cubic potassium fluoride (KF) [No. 225], +2% strain applied along the [001] axis by r2SCAN+D3(BJ)-ATM (remark: without LO-TO splitting) -> highest phonon wavenumber at q = 0 (without LO–TO splitting) 206 cm-1 [observed: unstrained KF (Fm-3m): highest zone-centre phonon 185.8 cm⁻¹]
tetragonal barium zirconium sulfide (Ba2ZrS4) [No. 139], +1% isotropic strain within the (001) plane by PET-OMAD-S (machine-learned potential) (remark: without LO-TO splitting) -> highest phonon wavenumber at q = 0 (without LO–TO splitting) 343 cm-1
orthorhombic yttrium scandium indium nitride (YSc2In2N5) [No. 44] by LDA -> CBM effective mass 0.27 m_e
Ru2B3 [P63/mmc], +1% biaxial strain in the (0001) plane by PET-MAD-S 1.6 (machine-learned potential) -> E(ε) − E(0) 3.560 meV per atom, average in-plane stress (tensile positive) 6.076 GPa
trigonal In3PAs2 [No. 156] by MACE-MPA-0 (machine-learned potential) -> cell volume per atom 28.6 Å3/atom
orthorhombic cesium thallium cobalt oxide (CsTlCoO2) [No. 66] by r2SCAN -> maximum local spin moment 2.540 Bohr magnetons
trigonal titanium vanadium aluminum carbide (Ti3VAl2C2) [No. 156], +1% isotropic strain within the (0001) plane by TPSS -> DOS near EF (about ±0.2 eV) 0.443 states/eV per atom
ZrB12 [Fm-3m] by PET-OMat-S (machine-learned potential) -> cell volume per atom 7.8 Å3/atom [observed: volume 7.81 Å³/atom (140 K, diffraction)]
rhombohedral MoSTe [No. 160] by HSE06@PBE -> calculated band gap 0.75 eV
Ti2RuIrO8 [Cmm2] by SevenNet-0 (machine-learned potential) -> ΔHf -1.94 eV atom⁻¹
trigonal ruthenium cobalt bromide (RuCoBr6) [No. 162] by PBE+D3(BJ) -> maximum local spin moment 0.659 Bohr magnetons
rhombohedral ordered Sn0.25Si0.75 [No. 160], +1.5% strain applied along the [0001] axis by PBEsol -> lowest zone-centre optic mode frequency (negative when imaginary) 76.07 cm-1
δ-HAlO2 [No. 31] by HSE06@PBE -> calculated smallest valence-to-conduction band gap at the same k-point 7.979 eV
monoclinic hafnium zirconium cobalt phosphide (HfZrCoP) [No. 11] by MACE-MPA-0 (machine-learned potential) -> Voigt–Reuss–Hill shear modulus 66.44 GPa, aggregate Young's modulus Y (VRH) 172.2 GPa, ν_VRH 0.296, longitudinal wave velocity of the polycrystalline aggregate 5.004 km s⁻¹, polycrystalline transverse sound velocity 2.693 km s⁻¹, Debye temperature from elastic constants 353.1 K
Ni2CuIn [F-43m] by r2SCAN -> ΔHf 0.00 eV atom⁻¹
monoclinic zirconium titanium nitride (Zr5TiN6) [No. 12], +3% strain applied along the [001] axis by PBEsol -> DOS near EF (about ±0.4 eV) 0.361 states/eV per atom, E(ε) − E(0) 10.96 meV per atom, σ (uniaxial, tension positive) 10.47 GPa
Ta3NbS10 [P4mm] by optB88-vdW -> calculated band gap 0.00 eV
rhombohedral tantalum aluminum carbide (Ta5Al2C3) [No. 166], +1% isotropic strain within the (0001) plane by r2SCAN -> DOS near EF (about ±0.2 eV) 0.199 states/eV per atom, E(ε) − E(0) 3.839 meV per atom, average in-plane stress (tensile positive) 4.310 GPa
2H beta-GaSe, -2.25% isotropic strain within the (0001) plane by LDA (remark: without LO-TO splitting) -> highest phonon wavenumber at q = 0 (without LO–TO splitting) 321 cm-1 [observed: unstrained GaSe (hexagonal layered (beta), P63/mmc): highest zone-centre phonon 306.4 cm⁻¹ (single crystal, Raman scattering)]
orthorhombic W2C, +0.8% strain applied along the [001] axis by PBEsol -> cell volume per atom 12.3 Å3/atom
ordered PbS0.5Se0.5, 2D sheet, biaxially strained in plane by +1% by PBEsol -> mean nearest-neighbour (NN) spacing 2.716 angstrom, distance between the outermost atomic planes 2.767 angstrom, d_min(Se–first shell) 2.771 angstrom, largest Se–ligand distance in the first coordination shell 3.073 angstrom
B2 LiMg [Pm-3m], at 1.5 GPa by r2SCAN (remark: without LO-TO splitting) -> highest phonon wavenumber at q = 0 (without LO–TO splitting) 353 cm-1
monoclinic Ba2AsVO6 [No. 6], lattice parameters set to Ba2SbVO6 values by PBEsol (remark: doubtful: the k-mesh, or the interpolation on it, may be too coarse) -> net spin moment 0.07 μ_B/atom
tetragonal tin magnesium oxide (SnMgO2) [No. 129] by LDA -> cell volume per atom 13.9 Å3/atom
hexagonal WMoS2Se2 [No. 187], -3.6% biaxial (0001) strain at constant perpendicular cell length by HSE06@PBE -> calculated smallest valence-to-conduction band gap at the same k-point 1.978 eV [observed: WMoS2Se2 (alloy, P63/mmc): optical gap 1.74 eV (nanostructure, UV-Vis absorbance)]
tetragonal potassium lanthanum ruthenium oxide (KLaRu2O6) [No. 123], -3% isotropic strain within the (100) plane by PBEsol -> unit-cell edge length c 7.411 angstrom, theoretical density 6.886 g cm⁻³, mean nearest-neighbour (NN) spacing 2.058 angstrom, d_min(K–first shell) 2.785 angstrom, largest K–ligand distance in the first coordination shell 2.884 angstrom, strain component in the direction normal to (100) 2.408 %
CoPt2Si6 [I4/mmm] by PBE -> DOS near EF (about ±0.2 eV) 0.167 states/eV per atom
Mg2CdZn3O6 [R3], +1.2% uniaxial strain along [0001] by revPBE+D3(BJ) -> calculated smallest valence-to-conduction band gap at the same k-point 1.333 eV
D023 MnPd3 [I4/mmm] by PBE -> net spin moment 1.17 μ_B/atom
orthorhombic Co-Pt-Ni compound CoPt2Ni [No. 65] by PET-OMat-S (machine-learned potential) (remark: without LO-TO splitting) -> highest phonon wavenumber at q = 0 (without LO–TO splitting) 244 cm-1
monoclinic scandium copper indium oxide (ScCu2InO4) [No. 10] by PBE (remark: doubtful) -> direction-averaged hole mass mh (harmonic mean) 4.185 m_e
indium phosphide (InP) by GW (G₀W₀@PBE) -> calculated smallest valence-to-conduction band gap at the same k-point 1.026 eV [observed: band gap 1.34 eV (zincblende, 300 K, direct)]